Computed values

[WC] D03 Fe3Ge: D(E) averaged from about 0.4 eV below to about 0.4 eV above E_F = 0.837 states/eV per atom, degree of spin polarisation around E_F = -5.28 %, maximum local spin moment = 2.561 μB; vs measured: Fe3Ge (Pm-3m): ordered moment = 2.2 μB (for Fe, by magnetisation measurements)
[HSE06] hexagonal Zr5Sb3P in P6_3/mcm: D(E) averaged from about 0.4 eV below to about 0.4 eV above E_F = 0.469 states/eV per atom
[rev-vdW-DF2] YPdTl in P31m, Au substituting for Tl, 1 in 9: D(E) averaged from about 0.4 eV below to about 0.4 eV above E_F = 0.628 states/eV per atom
[HISS] monoclinic Y3Ag2Al7 in C2/m, Ni_Al (6-fold site), substitution level 1/21: D(E) averaged from about 0.4 eV below to about 0.4 eV above E_F = 0.347 states/eV per atom
[r2SCAN] monoclinic Ba2SrTaO6 in P2_1/c, F_O (site 2 of 3), substitution level 1/24: D(E) averaged from about 0.4 eV below to about 0.4 eV above E_F = 0.837 states/eV per atom
[HSE06] CrRh3 in Pm-3m, V substituting for Cr, 1 in 8: D(E) averaged from about 0.4 eV below to about 0.4 eV above E_F = 0.761 states/eV per atom, degree of spin polarisation around E_F = 20.32 %, total magnetic moment per cell = 16.27 μB, maximum local spin moment = 3.387 μB
[r2SCAN] tetragonal Fe4Pt3Ni7 in P4/mmm: D(E) averaged from about 0.4 eV below to about 0.4 eV above E_F = 0.861 states/eV per atom, degree of spin polarisation around E_F = -58.66 %, maximum local spin moment = 2.976 μB
[BEEF-vdW] tetragonal Ti4NiPt in P4/mmm: D(E) averaged from about 0.4 eV below to about 0.4 eV above E_F = 0.871 states/eV per atom
[r2SCAN] tetragonal Pt4InP in P4/mmm, V_P×, supercell size: 24 atoms: D(E) averaged from about 0.4 eV below to about 0.4 eV above E_F = 0.400 states/eV per atom
[r2SCAN+rVV10] cubic HfNi7Mn8 in Fd-3m, far configuration: D(E) averaged from about 0.4 eV below to about 0.4 eV above E_F = 0.472 states/eV per atom, degree of spin polarisation around E_F = -26.58 %, total magnetic moment per cell = 68.13 μB, maximum local spin moment = 3.803 μB
[r2SCAN] orthorhombic W4CoCuAl10 in Pmmm, Ge_Al (next to 6 Al, 1 Co, 1 Cu and 4 W), x_Ge = 5%: D(E) averaged from about 0.4 eV below to about 0.4 eV above E_F = 0.242 states/eV per atom, degree of spin polarisation around E_F = -32.60 %, total magnetic moment per cell = 3.539 μB, maximum local spin moment = 1.675 μB
[HSE06] CuCoCr4S8 in F-43m, neutral Cr vacancy, 28-atom cell: D(E) averaged from about 0.4 eV below to about 0.4 eV above E_F = 0.174 states/eV per atom, degree of spin polarisation around E_F = 81.78 %, total magnetic moment per cell = 22 μB, maximum local spin moment = 2.981 μB
[HSE06] monoclinic Si6GeSn5 in Cm, V_Si× (site 4 of 6), supercell size: 36 atoms: D(E) averaged from about 0.4 eV below to about 0.4 eV above E_F = 0.146 states/eV per atom
[HSE12s] monoclinic Sr2IrGa2 in C2/m: D(E) averaged from about 0.4 eV below to about 0.4 eV above E_F = 0.557 states/eV per atom
[HSE06] cubic SrW4O12 in Im-3m, C_i×, supercell size: 34 atoms (remark: doubtful: the cell's symmetry or starting geometry may have kept it from a lower structure): D(E) averaged from about 0.4 eV below to about 0.4 eV above E_F = 0.189 states/eV per atom
[r2SCAN+SOC] Mg9In4 in I4/m, neutral Mg-on-In antisite, 39-atom cell: D(E) averaged from about 0.4 eV below to about 0.4 eV above E_F = 0.366 states/eV per atom